{"compound": "CoZnO2", "space_group": "R-3m", "system": "started as R-3m", "method": "PBE+U", "remark": "not the ground state", "largest spin moment on one atom [μB]": 2.643}
{"compound": "Ba₃Co₂MoO₉", "space_group": "No. 194", "method": "DFT-r2SCAN", "largest spin moment on one atom [μB]": 0.000}
{"compound": "CuCrS2", "space_group": "R-3m", "method": "PBEsol+U", "largest spin moment on one atom [μB]": 2.791, "expt.": "CuCrS2 (R3m): ordered moment 2.37 μB (for Cr, by neutron diffraction)"}
{"compound": "FeAl₃B₆O₁₅", "space_group": "No. 146", "method": "DFT-r2SCAN", "largest spin moment on one atom [μB]": 4.180}
{"compound": "MoCl₃", "system": "two-dimensional (2D) nanosheet, +2.4% in-plane biaxial strain", "method": "DFT-PBEsol", "largest spin moment on one atom [μB]": 0.795, "energy relative to the unstrained cell [meV/atom]": 7.860, "mean in-plane stress, positive in tension [N/m]": 1.551}
{"compound": "VAs₃O₉", "space_group": "No. 9", "method": "PBE+U", "largest spin moment on one atom [μB]": 1.870}
{"compound": "PVO₄", "space_group": "No. 65", "system": "+2.4% (001) biaxial strain", "method": "DFT-r2SCAN", "largest spin moment on one atom [μB]": 1.292, "expt.": "PVO4 (Cmcm): ordered moment 0.8 μB (for V, at 2 K, by neutron diffraction, on a powder)"}
{"compound": "rhombohedral LaFeO3", "space_group": "R-3c", "method": "PW91", "largest spin moment on one atom [μB]": 3.712, "expt.": "LaFeO3 (Pnma): ordered moment 4.4 μB (for Fe, 110 K, neutron powder diffraction)"}
{"compound": "CdCl2-type CoCl₂", "space_group": "No. 166", "system": "uniaxially strained by +1.6% along [11-20], zero transverse strain", "method": "LDA+U", "largest spin moment on one atom [μB]": 2.694, "expt.": "unstrained CoCl2 (rhombohedral, R-3m): ordered moment 3.1 μB (for Co, neutron diffraction)"}
{"compound": "double perovskite LiLa₂RuO₆", "system": "+0.75% (100) biaxial strain", "method": "DFT-PBE", "remark": "not the ground state", "largest spin moment on one atom [μB]": 1.910, "energy relative to the unstrained cell [meV/atom]": 0.620, "mean in-plane stress, positive in tension [GPa]": 1.342, "expt.": "unstrained LiLa2RuO6 (P21/c): ordered moment 2.2 μB (for Ru, give or take 0.2, by neutron diffraction)"}
{"compound": "Mn₃S₂Se", "space_group": "No. 119", "system": "-1.2% (001) biaxial strain", "method": "DFT (LDA)", "remark": "not the ground state", "largest spin moment on one atom [μB]": 4.802}
{"compound": "CuAlCr₄S₈", "space_group": "No. 216", "method": "DFT-PBE", "largest spin moment on one atom [μB]": 2.688, "expt.": "ordered moment 2.2 μB (for Cr, 2 K, powder neutron diffraction)"}
{"compound": "MgMn₃Cr₄O₁₂", "space_group": "No. 204", "method": "DFT-r2SCAN", "largest spin moment on one atom [μB]": 3.840}
{"compound": "hcp Ni", "space_group": "No. 194", "system": "AFM stacking of FM (11-20) layers", "method": "revTPSS", "largest spin moment on one atom [μB]": 0.215, "expt.": "Ni (Fm-3m): ordered moment 0.62 μB (for Ni, neutron scattering)"}
{"compound": "Bi2FeAlO6", "space_group": "R-3", "system": "+2% biaxial strain in the (0001) plane, other dimensions held", "method": "DFT-PBEsol", "largest spin moment on one atom [μB]": 3.939}
{"compound": "K₄Cr₂O₅", "space_group": "No. 15", "method": "PBE+U", "largest spin moment on one atom [μB]": 2.790}
{"compound": "Na₂Co₃TaO₈", "space_group": "No. 1", "method": "PBE+U", "largest spin moment on one atom [μB]": 3.040}
{"compound": "Pb₂FeTeO₆", "space_group": "No. 225", "method": "WC", "largest spin moment on one atom [μB]": 3.508}
{"compound": "double perovskite Ba₂ZnReO₆", "method": "DFT-r2SCAN", "largest spin moment on one atom [μB]": 0.800}
{"compound": "Hf₂TiNbO₈", "space_group": "No. 10", "system": "keeping the Hf₂TiVO₈ lattice", "method": "DFT-PBE", "largest spin moment on one atom [μB]": 0.251}
{"compound": "Na₂NiTiO₄", "space_group": "No. 10", "system": "(100) plane strained biaxially by +1.5%, remaining dimensions unchanged", "method": "DFT-PBE", "largest spin moment on one atom [μB]": 1.555, "energy relative to the unstrained cell [meV/atom]": 3.564, "mean in-plane stress, positive in tension [GPa]": 3.973}
{"compound": "FeCr₂S₄", "space_group": "No. 227", "system": "+2.4% [110] uniaxial strain", "method": "DFT-HSE06", "largest spin moment on one atom [μB]": 3.252, "expt.": "unstrained FeCr2S4 (Fd-3m): ordered moment 4.2 μB (powder, for Fe, neutron diffraction)"}
{"compound": "Ba2VNbO6", "space_group": "P4/mmm", "system": "-1.5% uniaxial strain along [001]", "method": "MS2", "remark": "doubtful", "largest spin moment on one atom [μB]": 1.583}
{"compound": "CrF₃", "space_group": "No. 167", "system": "AFM stacking of FM (0001) layers", "method": "rSCAN", "largest spin moment on one atom [μB]": 2.802, "expt.": "CrF3 (R-3c): ordered moment 3 μB (for Cr, 4.2 K)"}